Simulation summary

* Mo2P3 [P-6m2], +2.25% biaxial strain in the (0001) plane: DFT-PBEsol volume 15.7 Å³/atom
* KSr2O6I [R-3, no. 148], (11-20) in-plane biaxial strain of +0.75%: SevenNet-l3i5 (machine-learned potential) volume 16.4 Å³/atom
* ZrW2S5Se [Cm, no. 8], pressurized to 3 GPa: rVV10 volume 19.5 Å³/atom
* CsCl-type PdCu: SCAN volume 13.0 Å³/atom [expt.: volume = 13.34 Å³/atom (diffraction)]
* magnesium boronitride (Mg3BN3) [P6_3/mmc, no. 194], (0001) in-plane biaxial strain of -3%: DFT-r2SCAN volume 11.8 Å³/atom [expt.: unstrained Mg3BN3 (P63/mmc): volume = 12.46 Å³/atom (diffraction)]
* SrTe2 [I4/mcm, no. 140]: DFT (LDA) volume 32.2 Å³/atom
* thorium nitride fluoride (ThNF) [R-3m, no. 166]: SevenNet-0 (machine-learned potential) volume 15.8 Å³/atom
* Al3BP3Sb [Amm2, no. 38]: PET-MAD-S 1.6 (machine-learned potential) volume 20.0 Å³/atom
* Hf2WN3 [Immm, no. 71]: DFT-PBEsol volume 10.9 Å³/atom
* Hf2TaSe3Te3 [P3m1], -1.5% biaxial strain in the (0001) plane: optB88-vdW volume 26.9 Å³/atom
* Zr3TaC2N2 [R-3m, no. 166]: DFT-r2SCAN volume 12.0 Å³/atom
* IrNi5 [Cmmm, no. 65], (010) in-plane biaxial strain of -0.75%: DFT-r2SCAN volume 11.2 Å³/atom
* TiPdRhGa [I-4m2]: DFT-HSE06 volume 14.3 Å³/atom
* PtBiS [P2_13, no. 198]: DFT-PBEsol volume 20.7 Å³/atom
* Ti3Fe [Immm, no. 71]: MACE-MPA-0 (machine-learned potential) volume 14.8 Å³/atom
* Rh2CuSn [P4/mmm, no. 123]: r2SCAN-L volume 15.0 Å³/atom [expt.: Rh2CuSn (Fm-3m): volume = 14.51 Å³/atom (diffraction)]
* Hg2Be4S3Se3 [P3m1, no. 156]: SevenNet-0 (machine-learned potential) volume 19.9 Å³/atom
* TaVPt6 [Cmmm, no. 65]: r2SCAN+D3(BJ) volume 15.0 Å³/atom
* C15 ZrCo2 [Fd-3m, no. 227], uniaxially strained by +1.6% along [001]: EAM (force field) volume 13.9 Å³/atom [expt.: unstrained ZrCo2 (Fd-3m): volume = 13.89 Å³/atom (diffraction)]
* KNaTeBr4Cl2 [C2, no. 5]: DFT-r2SCAN volume 34.8 Å³/atom
* CdGePAs [I2_12_12_1, no. 24]: DFT-HSE06 volume 23.9 Å³/atom
* ordered SrS0.25Se0.75 [Pmmm, no. 47]: DFT-r2SCAN volume 30.0 Å³/atom
* CsLiI2 [P4/nmm], -3% uniaxial strain along [001]: PET-OMat-S (machine-learned potential) volume 42.3 Å³/atom
* Sr2CuZnO4 [P4/mmm, no. 123], (001) in-plane biaxial strain of -1%: DFT-HSE06 volume 15.8 Å³/atom
* MgHg7SSe7 [P3m1, no. 156]: r2SCAN+SOC volume 28.4 Å³/atom
* Ca2ThS4 [Cmmm, no. 65]: MS-PBEl volume 28.4 Å³/atom
* W2Co6AlCu3 [I4mm, no. 107]: DFT-r2SCAN (remark: doubtful) volume 12.1 Å³/atom
* Si3GeC4 [P-43m]: PET-OMAD-S (machine-learned potential) volume 10.7 Å³/atom
* Cd2Be2S3Se [Pmm2, no. 25]: DFT-r2SCAN volume 20.1 Å³/atom
* Ca2HgZn3O6 [P3m1, no. 156]: DFT-PBEsol volume 14.3 Å³/atom
* CsRbAuP [P2_1/m, no. 11]: r2SCAN+D3(BJ)-ATM volume 32.5 Å³/atom
* A15 Mo3Al [Pm-3n]: DFT (LDA) volume 14.7 Å³/atom